Calculations on B2PAs (space group Pmc21) (+1.2% biaxial strain in the (001) plane) with PET-OMat-S (machine-learned potential) yield a cell volume per atom of 13.1 Å³ per atom.

With r2SCAN+D4, we obtain for Cd1 F2 (space group P42/mnm) a cell volume per atom of 15.2 Å³ per atom. In the lab, Cd1 F2 (Fm-3m) shows a volume of 13.03 Å³/atom (diffraction).

With GFN1-xTB (tight binding), we obtain for C1 Si7 (space group Pm) a cell volume per atom of 18.9 Å³ per atom.

Calculations on AuC2N3 (space group Cmcm) (-1.2% biaxial strain in the (001) plane) with r2SCAN+D3(BJ) yield a cell volume per atom of 13.4 Å³ per atom.